In the lab, unstrained PbO (P4/nmm) shows a band gap of 1.94 eV (300 K, optical absorption). At the mTASK level, tetragonal lead monoxide (+1.5% biaxial strain in the (110) plane) shows a theoretical VBM–CBM gap of 2.68 eV.
At the SCAN level, Sn2Si7Ge (Cm) (remark: doubtful: it includes the strain energy of another functional's geometry) shows a heat of formation of 0.11 eV/atom.